Simulation summary

crystal & space group & system & method & remark & result & experiment \\
\hline
KHf$_3$Te$_6$ & C2/m, monoclinic & - & r2SCAN & - & bulk modulus K 19 GPa & - \\
Ba$_3$As$_2$P & P$\bar{6}$2m, hexagonal & - & AMSET without the carriers' screening of phonons (r2SCAN's bands fitted to HSE06's, with spin-orbit coupling) & - & AMSET-calculated electron mobility μ$_e$ at 600 K 36 cm²/Vs; AMSET-calculated power factor (PF) at 600 K, maximised over electron concentration 6.0 μW/(cm K²); S (AMSET, n$_e$ = 10¹⁹ cm⁻³, T = 600 K) -281 μV/K; peak dimensionless figure of merit for electron carriers at 600 K with an assumed phonon thermal conductivity κ$_{ph}$ 0.28; AMSET electron mobility along the second-best axis at 600 K 9 cm²/Vs; polar optical phonon scattering rate of electrons in the pure crystal at 600 K 153.7 per ps & - \\
CaHg$_2$Cd & Fm$\bar{3}$m, cubic & - & r2SCAN+rVV10 & - & average volume per atom 23 Å^3/atom & - \\
NiMnIn2O6 & P21/c & - & r2SCAN+U & - & bulk modulus K 194 GPa & - \\
CaGe$_4$O$_9$ & C2, monoclinic & - & r2SCAN & - & total (electronic + ionic) dielectric constant 12 & - \\
GaAl$_2$N$_3$ & Cm, monoclinic & - & HSE06, on the structure from r2SCAN, of the electrons alone, at long wavelengths & - & Δn (HSE06) 0.038; n (HSE06) 2.109 & GaAl2N3 (alloy, P63mc): refractive index = 2.174 (film, in the basal plane, prism coupling at 632.8 nm) \\
Cu2HgSnTe4 & I-42m & - & r2SCAN+rVV10 & only rough, in a semimetal & middle principal plasma frequency normalised by the highest 1 & - \\
PtSi & P2$_1$2$_1$2$_1$, orthorhombic & - & r2SCAN & - & crystallographic density D$_x$ 12.24 g cm⁻³; energy relative to the most stable decomposition products -33 meV per atom; energy of cohesion 5.87 eV per atom; D(E$_F$) 0.23 per eV per atom & PtSi (orthorhombic, Pnma): density = 12.4 g/cm³ (298 K) \\
La$_3$NTe$_3$ & Pnma, orthorhombic & - & r2SCAN, from the elastic constants & - & polycrystalline longitudinal sound velocity 3.46 km s⁻¹; transverse elastic wave velocity v$_t$ of the polycrystalline material 1.90 km s⁻¹; Θ$_D$ (elastic) 198 K & - \\
chalcopyrite LiInSe$_2$ & - & (110) surface & r2SCAN & - & E$_{vac}$ − E$_{VBM}$ 6.2 eV & - \\
SnTeS & P2$_1$/c, monoclinic & - & DD-r2SCANH with spin-orbit coupling & - & calculated band gap 1.8 eV & - \\
CaHg$_2$Se$_2$S & Cmc2$_1$, orthorhombic & - & r2SCAN+rVV10 & - & bulk modulus K 46 GPa & - \\
MoRu$_2$ & C2/m, monoclinic & - & Meep, on r2SCAN & - & dense-line contrast of the mask 90.7 %; mask's best-focus shift between two pitches 14.7 nm & - \\
Al$_3$Se$_4$ & P$\bar{4}$3m, cubic & - & r2SCAN+rVV10 & - & crystallographic density D$_x$ 3.92 g cm⁻³; energy relative to the most stable decomposition products 177 meV per atom; energy of cohesion 3.92 eV per atom; D(E$_F$) 0.45 per eV per atom & - \\
Mg$_3$ZnS$_4$ & P$\bar{4}$3m, cubic & - & HSE06 & - & calculated lowest direct bandgap 4.10 eV & - \\
ZnTe & - & - & AMSET without the carriers' screening of phonons (r2SCAN's bands fitted to HSE06's, with spin-orbit coupling) & - & p-type carrier mobility at 900 K computed with AMSET 27 cm²/Vs; AMSET-calculated p-type power factor maximized over carrier concentration at 900 K 20.4 μW/(cm K²); S (AMSET, p = 10¹⁹ cm⁻³, T = 900 K) 414 μV/K; figure of merit zT at 900 K and optimal hole doping, using an assumed value of κ$_l$ 0.97; AMSET hole mobility along the second-best axis at 900 K 27 cm²/Vs; polar optical phonon scattering rate of holes in the pure crystal at 900 K 118.6 per ps & - \\
cuprostibite (Cu$_2$Sb) & - & - & Ziman's formula (on r2SCAN's electron-phonon coupling, with PBEsol's spin-orbit correction) & - & temperature coefficient of the phonon-limited resistivity at 300 K (r2SCAN, with any spin-orbit correction) 0.348 % per K & - \\
Cu2HgSnSeS3 & Cm, #8 & temperature: 300, mass of: Hg, mass: 112.4 & Boltzmann equation in r2SCAN, with Hg's mass set to 112.4 & - & mean relative phonon linewidth at 300 K (BTE, r2SCAN, one element's mass changed) 3.78 %; coherence fraction κ$_C$/(κ$_P$ + κ$_C$) at 300 K from r2SCAN BTE calculations with one element's mass modified 4.08 %; four-phonon contribution to the total scattering rate of heat-carrying phonons at 300 K with one element's mass modified (BTE, r2SCAN) 28.9 %; phonon mean free path at 50% cumulative lattice thermal conductivity at 300 K (BTE, r2SCAN, one element's mass changed) 91.9 nm & - \\
chalcopyrite AgAlSe$_2$ & I$\bar{4}$2d, tetragonal & - & r2SCAN & - & ΔE$_f$ -0.7 eV per atom & - \\
La3Pd5 & P-62m & no spin & r2SCAN & - & calculated band gap 0.0 eV & - \\
PbBiO2I & I4mm & - & HSE06+D3 & - & calculated lowest direct bandgap 3.05 eV; calculated SOC-corrected band gap 2.10 eV; crystallographic density D$_x$ 9.00 g cm⁻³; energy relative to the most stable decomposition products 15 meV per atom & PbBiO2I (alloy, I4/mmm): band gap = 2.2 eV (absorption edge in diffuse reflectance at ambient pressure) \\
BaAg2SnS4 & I222 & - & r2SCAN+rVV10 & - & κ$_{ph}$,a (300 K, r2SCAN BTE) 0.98 W/(m·K); r2SCAN lattice thermal conductivity κ$_L$ in the b direction at 300 K from the phonon Boltzmann equation 0.64 W/(m·K); lattice thermal conductivity along the c axis at 300 K (BTE, r2SCAN) 0.77 W/(m·K); phonon MFP at 50% of cumulative κ$_L$ at 300 K from the Boltzmann transport equation with r2SCAN 21.9 nm; average lattice thermal conductivity κ$_L$ at 300 K without isotope scattering (Boltzmann transport equation, r2SCAN) 0.80 W/(m·K); τ$_{4ph}$⁻¹/τ$_{tot}$⁻¹ for heat-carrying modes (r2SCAN-BTE, T = 300 K) 20.2 % & - \\
Na$_3$LaO$_3$ & Pm$\bar{3}$m, cubic & - & Boltzmann equation in r2SCAN & - & wave-like tunneling fraction of the lattice thermal conductivity at 300 K from the Boltzmann transport equation with r2SCAN 6.30 %; κ$_L$,max/κ$_L$,min at 300 K (r2SCAN, BTE) 1.00; lattice thermal conductivity along the least conductive direction at 300 K (BTE, r2SCAN) 5.63 W/(m·K); r2SCAN average phonon linewidth-to-frequency ratio at 300 K 4.2 %; isotropic average of the lattice thermal conductivity tensor at 300 K (Boltzmann transport, r2SCAN meta-GGA) 5.63 W/(m·K) & - \\
Zr$_5$AlSn$_2$ & I4/mcm, tetragonal & (211) surface & r2SCAN & - & WF 3.4 eV & - \\